BaPdRuSi2 [I-4m2, no. 119] by rSCAN -> density of electronic states g(E) within roughly 0.4 eV on either side of the Fermi level 0.331 states/eV per atom
LaCuAuGaGe [P-4m2, no. 115], superlattice period 2 + 2 by DFT-PBEsol -> density of electronic states g(E) within roughly 0.4 eV on either side of the Fermi level 0.402 states/eV per atom, polycrystalline shear modulus in the Voigt-Reuss-Hill approximation 37.71 GPa, Hill-averaged Young's modulus 100.8 GPa, Poisson's ratio (Hill) 0.337, longitudinal sound velocity v_l (polycrystalline) 4.035 km s⁻¹, transverse acoustic velocity v_T in polycrystalline form 2.001 km s⁻¹
FeIr3 [Pm-3m, no. 221] by r2SCAN+SOC (remark: not the ground state; doubtful) -> density of electronic states g(E) within roughly 0.4 eV on either side of the Fermi level 1.093 states/eV per atom
TiIr5 [Cmmm, no. 65] by DFT-r2SCAN -> density of electronic states g(E) within roughly 0.4 eV on either side of the Fermi level 0.775 states/eV per atom
MgY3C [Pm-3m, no. 221] by r2SCAN+D3(BJ)-ATM -> density of electronic states g(E) within roughly 0.4 eV on either side of the Fermi level 0.909 states/eV per atom
Y2AuPb [P2_1/m, no. 11] by OFR2 -> density of electronic states g(E) within roughly 0.4 eV on either side of the Fermi level 0.768 states/eV per atom
Cr3Si-type Ti3Pt by WC -> density of electronic states g(E) within roughly 0.4 eV on either side of the Fermi level 1.262 states/eV per atom
Ta5VAu2 [P-4m2, no. 115] by DFT-PBEsol -> density of electronic states g(E) within roughly 0.4 eV on either side of the Fermi level 1.082 states/eV per atom, spin polarization around the Fermi energy 8.64 %, maximum local spin moment 0.943 μB
Ti2Si [I4/mcm, no. 140] by HSE03 -> density of electronic states g(E) within roughly 0.4 eV on either side of the Fermi level 0.419 states/eV per atom
CrTi2HfC2N2 [Cm, no. 8], superlattice period 4 + 4 by MS-B86bl -> density of electronic states g(E) within roughly 0.4 eV on either side of the Fermi level 0.242 states/eV per atom, spin polarization around the Fermi energy -9.97 %, maximum local spin moment 2.297 μB
VRu2Si [Fm-3m] by MS2 (remark: not the ground state) -> density of electronic states g(E) within roughly 0.4 eV on either side of the Fermi level 0.483 states/eV per atom, spin polarization around the Fermi energy 94.41 %, maximum local spin moment 0.969 μB
Cu3Ru3Ir2 [P-6m2, no. 187], superlattice period 1 + 1 by DFT-r2SCAN -> density of electronic states g(E) within roughly 0.4 eV on either side of the Fermi level 1.173 states/eV per atom
ordered Ta0.5Nb0.5S2 [P-6m2, no. 187], superlattice period 3 + 3 by HISS -> density of electronic states g(E) within roughly 0.4 eV on either side of the Fermi level 0.564 states/eV per atom
Zr2CoNiGe2 [P2_1/c, no. 14], superlattice period 2 + 2 by DFT-PBEsol -> density of electronic states g(E) within roughly 0.4 eV on either side of the Fermi level 0.658 states/eV per atom, polycrystalline shear modulus in the Voigt-Reuss-Hill approximation 90.17 GPa, Hill-averaged Young's modulus 230.1 GPa, Poisson's ratio (Hill) 0.276, longitudinal sound velocity v_l (polycrystalline) 5.978 km s⁻¹, transverse acoustic velocity v_T in polycrystalline form 3.326 km s⁻¹
CrFeCoRu [I-4m2], 1 + 1 superlattice by OFR2 (remark: doubtful) -> density of electronic states g(E) within roughly 0.4 eV on either side of the Fermi level 1.028 states/eV per atom, spin polarization around the Fermi energy 2.77 %, maximum local spin moment 1.937 μB
Sc2Ir4SnGe [P4/mmm], 1 + 1 superlattice by DFT-r2SCAN -> density of electronic states g(E) within roughly 0.4 eV on either side of the Fermi level 0.235 states/eV per atom
AuAlZn [P4/nmm, no. 129], superlattice period 1 + 1 by DFT-PBEsol -> density of electronic states g(E) within roughly 0.4 eV on either side of the Fermi level 0.340 states/eV per atom
Gd2B3C2 [Cmmm] by DFT-HSE06 -> density of electronic states g(E) within roughly 0.4 eV on either side of the Fermi level 0.206 states/eV per atom, spin polarization around the Fermi energy 6.40 %, maximum local spin moment 6.995 μB
ordered Mg0.5Cd0.5Te [Pmmn, no. 59], superlattice period 4 + 4 by DFT-PBEsol -> density of electronic states g(E) within roughly 0.4 eV on either side of the Fermi level 0.355 states/eV per atom
Mo2SiP [Pmc2_1, no. 26], superlattice period 1 + 1 by DFT-PBEsol (remark: doubtful: the average over energy may be far from the value at the Fermi level itself, and can even change the other way) -> density of electronic states g(E) within roughly 0.4 eV on either side of the Fermi level 0.522 states/eV per atom
AgCu2I4 [P-42m] by DFT-HSE06 -> density of electronic states g(E) within roughly 0.4 eV on either side of the Fermi level 0.623 states/eV per atom
Ta6GaPt [Pm-3, no. 200] by vdW-DF-cx -> density of electronic states g(E) within roughly 0.4 eV on either side of the Fermi level 1.098 states/eV per atom
zinc-blende GaBi [F-43m] by DFT (LDA) -> density of electronic states g(E) within roughly 0.4 eV on either side of the Fermi level 0.127 states/eV per atom
Cu2SnSTe2 [Imm2, no. 44] by r2SCAN+SOC -> density of electronic states g(E) within roughly 0.4 eV on either side of the Fermi level 0.227 states/eV per atom
Ni2Zn2Ge [P-3m1, no. 164] by SOGGA11 -> density of electronic states g(E) within roughly 0.4 eV on either side of the Fermi level 0.472 states/eV per atom
Pd2AgSn [Fm-3m] by vdW-DF3-opt2 -> density of electronic states g(E) within roughly 0.4 eV on either side of the Fermi level 0.397 states/eV per atom
HgSnSe [Cmme, no. 67] by r2SCAN-L -> density of electronic states g(E) within roughly 0.4 eV on either side of the Fermi level 0.149 states/eV per atom
KFeO3 [Pm-3m] by vdW-DF-C09 -> density of electronic states g(E) within roughly 0.4 eV on either side of the Fermi level 0.476 states/eV per atom, spin polarization around the Fermi energy -27.51 %, maximum local spin moment 2.555 μB
Cr4AsP [P4/mmm], 1 + 1 superlattice by DFT-PBEsol (remark: not the ground state) -> density of electronic states g(E) within roughly 0.4 eV on either side of the Fermi level 1.226 states/eV per atom, spin polarization around the Fermi energy 46.38 %, maximum local spin moment 1.700 μB, magnetocrystalline anisotropy energy E_MCA (positive favors an easy axis) -0.001 meV/atom, magnetocrystalline anisotropy energy density (positive for an easy axis) -0.008 MJ/m³, orbital magnetic moment μ_L of the most magnetic species -0.005 μB
ZnGeP2 [R3m, no. 160] by DFT-HSE06 -> density of electronic states g(E) within roughly 0.4 eV on either side of the Fermi level 0.046 states/eV per atom
C15 TaV2 [Fd-3m, no. 227] by DFT-HSE06 -> density of electronic states g(E) within roughly 0.4 eV on either side of the Fermi level 1.151 states/eV per atom, polycrystalline shear modulus in the Voigt-Reuss-Hill approximation 10.51 GPa, Hill-averaged Young's modulus 31.03 GPa, elastic stiffness coefficient c11 260.9 GPa, elastic stiffness coefficient c12 199.5 GPa, elastic stiffness coefficient c44 4.10 GPa [expt.: shear modulus 47.8 GPa (10 K, resonant ultrasound spectroscopy); TaV2 (alloy, Im-3m): Young's modulus 143.8 GPa (295 K, resonant ultrasound spectroscopy)]
ε-Cu3Sn [Pmmn, no. 59] by AM05 -> density of electronic states g(E) within roughly 0.4 eV on either side of the Fermi level 0.266 states/eV per atom